Calculated properties

GGA-PBEsol predicts that BaSrCo4P8 (barium strontium cobalt phosphide) [P4/mmm, No. 123] (+2% (001) biaxial strain) has a reflectivity R(λ = 589 nm) of 43.47 %, an index of refraction at 589 nm of 2.977, an extinction coefficient κ (λ = 589 nm) of 2.291, an index of refraction at 193 nm of 2.079 and an extinction coefficient κ (λ = 193 nm) of 1.898. HSE predicts that ZnNi2Br6 (zinc nickel bromide) [P-31m, No. 162] (remark: doubtful) has a harmonic mean of the directional hole effective masses of 0.860 m0. GGA-PBEsol predicts that CsHgScCl6 (cesium mercury scandium chloride) [P312, No. 149] has a theoretical min. direct gap of 2.592 eV. DD-PBE0 predicts that SrCaMgPAs [Cmc2_1, No. 36] (+1.2% (100) biaxial strain) has a theoretical min. direct gap of 2.085 eV. HSE gives Hg4Se3Te [R3m] (-2% biaxial strain in the (0001) plane) a theoretical energy gap of 0.00 eV. vdW-DF-cx gives MoGaOF2 [P4/mmm, No. 123] (remark: doubtful) a largest on-site spin moment of 0.001 Bohr magnetons. WC predicts that inverse Heusler Fe2CoGe (+1% (110) biaxial strain) has a net magnetization of 1.26 Bohr magnetons per atom. When unstrained Fe2CoGe (F-43m) is measured, the saturation moment per atom is 1.25 μB (polycrystal, 5 K, SQUID magnetometry at 5 T). HSE predicts that WCo3CuAl3 [P4mm] (remark: doubtful: it includes the strain energy of another functional's geometry) has an E_f of -0.06 eV atom⁻¹. r²SCAN predicts that YC12 [Fm-3m] has an E_f of 1.98 eV atom⁻¹. r²SCAN predicts that RbAlS2 (rubidium aluminum sulfide) [P4_2/m, No. 84] has an electron effective mass of 0.46 m0. r²SCAN gives the Ta-Pt compound TaPt8 [I4/mmm, No. 139] a V/N of 15.5 Å³ per atom. WC gives TlYbBr3 [Pm-3m] a V/N of 34.8 Å³ per atom.